Calculated properties

* tetragonal PdAuGa2 in P4/mmm: HSE06 calculated energy band gap 0.0 eV
* trigonal Sb2CuCS2 in P3m1: PBEsol E_form 0.4 eV/atom
* Au2CuIn in Fm-3m: HSE06 calculated energy band gap 0.0 eV
* rhombohedral Nb2Co3Mo in R-3m: HSE06 mean atomic volume 13 Å3/atom
* cubic Rh7Ag in Fm-3m: BEEF-vdW electronic density of states near the Fermi level (within about 0.2 eV) 1.704 states/eV per atom, polycrystalline shear modulus in the Voigt-Reuss-Hill approximation 105.7 GPa, polycrystalline Young's modulus (Hill) 270.8 GPa, elastic stiffness coefficient c11 299.9 GPa, elastic stiffness coefficient c12 159.7 GPa, elastic stiffness coefficient c44 139.2 GPa
* tetragonal Ag2FeCuP2O8 in P-4: PBEsol largest atomic spin magnetic moment 3.532 Bohr magnetons
* tetragonal In2BAl2N5 in I-4m2: r²SCAN+rVV10 electron effective mass 0.21 mₑ
* rhombohedral LaCrH6 in R-3m: TM E_form -0.3 eV/atom
* tetragonal Be4ZnTe5 in I-4m2: PBEsol mean atomic volume 23 Å3/atom
* CuSbAs2 in I-42d, +1.5% biaxial strain in the (001) plane: r²SCAN lattice strain perpendicular to the (001) planes -1.601 %
* orthorhombic KAlSeTe in P2221: LDA electron effective mass 0.23 mₑ
* TiGaF6 in R-3: OFR2 mean atomic volume 12 Å3/atom
* Fe2P-type Pd2Ge: r²SCAN-L electronic density of states near the Fermi level (within about 0.2 eV) 0.231 states/eV per atom
* monoclinic bismuth bromide (BiBr3) in P21/c, +0.5% strain applied along the [010] axis: rev-vdW-DF2 mean atomic volume 36 Å3/atom [observed: unstrained BiBr3 (C2/m): volume = 36.37 Å³/atom (diffraction)]
* Ca2Ni6Cu3Ag in Imm2, +1.5% uniaxial strain along [001]: r²SCAN longest Ca bond length in the first coordination shell 3.295 Å, average transverse strain -0.406 %
* rhombohedral NiAu in R-3m: TPSS mean atomic volume 14 Å3/atom
* FeGa in Pm-3m: r²SCAN mean atomic volume 13 Å3/atom [observed: FeGa (R-3m): volume = 13.33 Å³/atom (diffraction)]
* tetragonal CrPt7 in I4/mmm: PBEsol+DMFT highest long-lived on-site d-electron moment in the paramagnetic (PM) phase 3.354 Bohr magnetons, instantaneous d-shell moment (maximum over sites) 3.632 Bohr magnetons
* tetragonal Co2WGe2 in I4/mmm: r²SCAN calculated energy band gap 0.0 eV
* rhombohedral In6WO12 in R-3, +1.5% biaxial strain parallel to (11-20), zero out-of-plane strain: HSE06 (remark: doubtful: two programs disagree under PBEsol) elastic strain energy 6.097 meV/atom
* cubic Ag2IrBr6 in Fm-3m, in the unit cell of K2IrBr6: HSE12s calculated energy band gap 0.0 eV
* fluorite neptunium dioxide: r²SCAN mean atomic volume 13 Å3/atom [observed: volume = 13.37 Å³/atom (diffraction)]
* rhombohedral cesium triiodide (CsI3) in R-3m: DD-r²SCANH calculated energy band gap 4.3 eV [observed: CsI3 (Pnma): band gap = 1.79 eV (single crystal)]
* monoclinic PdHgCu3 in C2/c: r²SCAN+rVV10 electronic density of states near the Fermi level (within about 0.2 eV) 0.284 states/eV per atom
* orthorhombic Sr3LaRuZnO8 in Amm2, +0.8% (100) biaxial strain: PBEsol magnetic moment 0.2 μB per atom
* tetragonal ScCr2Ge2 in I4/mmm, -1.5% (001) biaxial strain: r²SCAN electronic density of states near the Fermi level (within about 0.2 eV) 0.389 states/eV per atom, largest atomic spin magnetic moment 3.049 Bohr magnetons, elastic strain energy 4.245 meV/atom, mean in-plane stress σ∥ (positive = tensile) -2.761 GPa
* orthorhombic NbVTi2O8 in C222: PBEsol E_form -2.9 eV/atom
* tetragonal AuCu2Mg in I-4m2: BEEF-vdW E_form -0.2 eV/atom
* tetragonal CaYPd4Si2P2 in P4mm: r²SCAN calculated energy band gap 0.0 eV
* Al6GaP4As3 in R3m: SCAN+rVV10 calculated smallest valence-to-conduction band gap at the same k-point 1.990 eV
* cubic MgPtNiIn in F-43m: r²SCAN electronic density of states near the Fermi level (within about 0.2 eV) 0.501 states/eV per atom, average Fermi velocity 6.828 10⁵ m/s
* hexagonal Nb3VS8 in P-6m2: SCAN+rVV10 (remark: doubtful: a missing or small moment may come from starting with too little spin, or none) magnetic moment 0.1 μB per atom